First-principles data

| crystal | symmetry | system | functional | remark | result | experiment |
|---|---|---|---|---|---|---|
| Nb4N5 | #87 | - | GGA-PBEsol | - | calculated band gap 0.00 eV | - |
| 1H-CaAlSi | - | - | PBE+D3 | - | density of states within about 0.4 eV of the Fermi level 0.330 states/eV per atom | - |
| SrAlSiH | #156 | - | HSE06@PBE | - | calculated band gap 1.16 eV | band gap = 0.63 eV (powder, optical absorption) |
| (001)-oriented bcc iron surface | - | slab thickness = 21.2 Å | r2SCAN+rVV10 | - | work function 3.84 eV | work function = 4.67 eV ((001) face) |
| (11-20)-oriented tungsten dinitride surface | #187 | slab thickness = 4.3 Å | GGA-PBEsol | - | surface energy 3.72 J/m2 | - |
| (10-10)-oriented TaNb2C3 surface | #164 | slab thickness = 5.4 Å | GGA-PBEsol | - | work function 4.07 eV | - |
| (110)-oriented FeCoNi surface | #107 | slab thickness = 8.7 Å | GGA-PBEsol | - | calculated band gap 0.00 eV | - |
| Hg2SSe | P3m1 | (11-20) surface, 8.5 Å film | revTPSS | - | ionization potential 5.57 eV | - |
| HfMoN2 | P-6m2 | - | PET-OMAD-S (machine-learned potential) | - | shear modulus (Hill average) 71.56 GPa; Young's modulus (Hill average) 195.3 GPa; elastic constant C11 338.1 GPa; elastic constant C12 240.0 GPa; elastic constant C13 119.0 GPa; elastic constant C33 533.8 GPa | - |
| (010)-oriented HfTiC2 surface | #59 | slab thickness = 4.5 Å | GGA-PBE | - | surface energy 1.73 J/m2 | - |
| Sb2BiBrI2 | P21 | - | GGA-PBE | - | volume 38.3 Å³/atom | - |
| Mg2Ge2C2SeS | #42 | - | r²SCAN | - | volume 17.4 Å³/atom | - |
| GeSiO4 | #82 | neutral missing O atom (VO), 30-atom supercell | HSE06@PBE | - | calculated widest gap near the Fermi level 5.810 eV; calculated gap between filled and empty levels 5.810 eV | - |
| WMoSe2Te2 | #156 | neutral Mo antisite on the W site (MoW) (site 1 of 2), 36-site supercell, all Δμ = 0 relative to the elemental phases | SevenNet-0 (machine-learned potential) | doubtful: it includes the strain energy of another functional's geometry | formation energy -0.41 eV | - |
| Bi2Sb2SeTe5 | #6 | two-dimensional crystal, 2-layer-thick film | PBE+D3(BJ) | - | electron effective mass 0.09 m_e | - |
| Hf3TaSe7Te | P3m1 | neutral Se vacancy (site 7 of 7), 36-atom cell | rev-vdW-DF2 | - | density of states within about 0.4 eV of the Fermi level 0.395 states/eV per atom | - |
| (010)-oriented CoNiSi2 surface | #31 | slab thickness = 10.4 Å | r²SCAN | - | work function 5.03 eV | - |
| Mg3Zn5O8 | #6 | neutral Mg antisite on the Zn site (MgZn) (site 2 of 5), 32-atom supercell | HSE06@PBE | - | calculated widest gap near the Fermi level 3.433 eV; calculated gap between filled and empty levels 3.433 eV | - |
| (110)-oriented HfZrC2 surface | #123 | slab thickness = 7.0 Å | GGA-PBEsol | - | surface energy 1.93 J/m2 | - |
| In2TeSe | #160 | two-dimensional crystal, 1 layer thick | PBE+D4 | - | cleavage energy 0.31 J/m2 | - |
| (100)-oriented NiFe surface | #59 | slab thickness = 6.3 Å | r²SCAN | - | density of states within about 0.2 eV of the Fermi level 0.812 states/eV per atom; spin polarisation near the Fermi level -61.90 %; largest spin moment on one atom 3.159 μB | - |
| YScN2 | - | slab model of the (110) surface, thickness ≈ 10 Å, indexed as {100} in the underlying cubic cell, Ga substituted for the outermost Y | GGA-PBE | - | electron affinity 4.48 eV | - |
| CsGaS2-mC16 | C2/c | - | GGA-PBE | - | volume 33.1 Å³/atom | volume = 30.83 Å³/atom (diffraction) |
| Sr2HfZrO6 | I4/m | (100) surface, 5.7 Å film | MACE-MPA-0 (machine-learned potential) | - | surface energy 0.95 J/m2 | - |
| Ga3As2Sb | #44 | - | GGA-PBEsol | - | volume 24.8 Å³/atom | - |
| WMo3S4Se4 | P3m1 | neutral Se-on-Mo antisite (next to 6 S), 36-atom cell | GFN1-xTB (tight binding) | doubtful: it relaxed to a cell whose proportions differ from the given one's by over 8% | calculated gap between filled and empty levels 0.000 eV | - |
| A15 Nb3Pt | #223 | substitutional Zr impurity at the Nb site (ZrNb), 1 out of 24 | GGA-PBEsol | - | lattice constant a 5.139 Å; mean distance from the doped site to its 14 nearest neighbours 3.008 Å; change in volume per atom 0.654 % | - |
| matlockite-type CaFBr | - | neutral missing Br atom (VBr), 24-site supercell, all Δμ = 0 relative to the elemental phases | GGA-PBEsol | - | formation energy 4.23 eV | - |
| (110)-oriented TaW3 surface | #225 | slab thickness = 6.7 Å | GGA-PBEsol | - | mean distance to the nearest neighbour 2.699 Å; distance between the film's outermost nuclei 4.549 Å; shortest distance between two atoms 2.679 Å | - |
| (110)-oriented L10 CoPt surface | - | slab thickness = 3.8 Å | GGA-PBEsol | - | magnetic moment 1.25 μB/atom | - |
| Cd2HgSSe2 | Imm2 | (100) surface, 6.4 Å film | r²SCAN | - | ionization potential 5.76 eV | - |
| Hf2Ti2NbC3N2 | #44 | - | r2SCAN+rVV10 | doubtful: it includes the strain energy of another functional's geometry | formation energy -1.39 eV/atom | - |